| Crystal | Symmetry | Case | Theory | Remark | Result | measured |
|---|---|---|---|---|---|---|
| 36H-SiC | P3m1 | +0.5% biaxial strain in the (0001) plane | PET-OMAD-S+D3(BJ) (machine-learned potential) | - | mean atomic volume 10.3 Å³/atom | unstrained SiC (P3m1): volume 10.33 Å³/atom (diffraction) |
| K2CuAuBr6 | I4/mmm | - | DFT (PBEsol) | - | ΔEf -0.98 eV/atom | - |
| Ga5Al3Se5S3 | P3m1 | +1.5% uniaxial strain along [1-100] | HSE06+D3 | - | a-axis lattice constant 3.721 angstrom; c 32.56 angstrom; density ρ 3.951 g/cc; nearest-neighbor distance averaged over all atoms 2.405 angstrom; minimum first-shell distance around Ga 2.359 angstrom; maximum distance from Ga to its first-shell neighbors 2.496 angstrom | - |
| ferroelectric LiTaO3 | R3c | -1% uniaxial strain along [1-100] | DFT (PBEsol) | - | electron band mass 0.95 m_e | - |
| Mg5SSe4 | Immm | - | DFT (PBEsol) | - | hole effective mass (harmonic mean over directions) 0.565 m_e; isotropic shear modulus μ (Hill approximation) 46.21 GPa; Young's modulus (Voigt–Reuss–Hill average) 112.9 GPa; Poisson's ratio (Hill) 0.222; polycrystalline longitudinal elastic wave velocity vl 5.707 km s⁻¹ | - |
| B2 GaRh | - | - | r2SCAN meta-GGA | - | DOS within ~0.2 eV of EF 0.393 states/eV per atom; average vF 4.922 10⁵ m/s; isotropic shear modulus μ (Hill approximation) 63.40 GPa; Young's modulus (Voigt–Reuss–Hill average) 172.7 GPa; C11 268.8 GPa; C12 178.4 GPa | - |
| full-Heusler SnCo2Mn | - | +3% uniaxial deformation along [110] | DFT (PBEsol) | - | μ_orb of the most magnetic element 0.020 μB; elastic strain energy 7.964 meV atom⁻¹; stress along the uniaxial loading direction (positive for tension) 6.843 GPa | - |
| Ru2Bi3ScO9 | C2/m | - | r²SCAN+rVV10 | - | DOS within ~0.4 eV of EF 0.272 states/eV per atom; spin polarization near the Fermi level -71.49 %; max. atomic spin moment ms 0.761 μB | - |
| Ga4BaO7 | Pmn2_1 | - | SevenNet-l3i5 (machine-learned potential) | - | mean atomic volume 15.1 Å³/atom | - |
| zinc blende cobalt mononitride | - | (110)-plane biaxial strain: -2% | PBEsol+DMFT | - | largest persistent d-electron local moment in the paramagnet 0.268 μB; max. instantaneous d moment 1.632 μB; quasiparticle mass enhancement 1.446 | - |
| Cr2ZrB4 | Immm | - | RPA@r²SCAN | - | ΔEf -0.59 eV/atom | - |
| Sc4AsS4 | C2/m | - | DFT (PBEsol) | - | mean atomic volume 19.6 Å³/atom | - |
| NiHfSi3 | Cmmm | - | HSE06 hybrid DFT | - | mean atomic volume 14.6 Å³/atom | - |
| C16H14IN3S2 | P1 | under 6 GPa | r²SCAN+D3(BJ) | doubtful | hole effective mass (harmonic mean over directions) 5.572 m_e | - |
| Hg3BeS2Se2 | Cmm2 | - | revM11 | - | computed smallest direct gap 5.611 eV | - |
| Ni4ZrHf2Ge2Si2 | Immm | - | DFT (PBEsol) | - | bulk modulus B0 181 GPa | - |
| PbMnSc | Pnma | - | MVS | - | net spin moment 0.00 μ_B/atom | - |
| C24H20O4 | P2_1/c | - | r²SCAN+D3(BJ) | - | mean atomic volume 9.0 Å³/atom | volume 9.59 Å³/atom (270 K, diffraction) |
| Hf2GeSiO8 | I-4 | (001) biaxial strain, ε∥ = +1.5%, ε⊥ = 0 | SCAN | - | electron band mass 1.38 m_e | - |
| Ta2NaRbO6 | Amm2 | - | DFT (PBEsol) | - | density ρ 7.415 g/cc; a-axis lattice constant 7.970 angstrom; unit cell dimension b 5.641 angstrom; c 5.641 angstrom; average nearest-neighbor distance at the 12-coordinate Rb site 2.853 angstrom | - |
| MoAu2 | Immm | - | DFT (PBEsol) | - | lowest q = 0 optical phonon frequency ν_opt (minus sign if imaginary) 70.79 cm⁻¹ | - |
| In2AlN2As | P3m1 | -2% biaxial strain in the (0001) plane | DFT (PBEsol) | doubtful | elastic strain energy 8.326 meV atom⁻¹ | - |
| Mg2SnSe4 | Fd-3m | -0.8% biaxial strain in the (001) plane | PET-OMAD-S+D3(BJ) (machine-learned potential) | - | mean atomic volume 23.5 Å³/atom | - |
| Al4CuLaGe2 | R-3m | - | MACE-MPA-0 (machine-learned potential) | - | mean atomic volume 20.2 Å³/atom | - |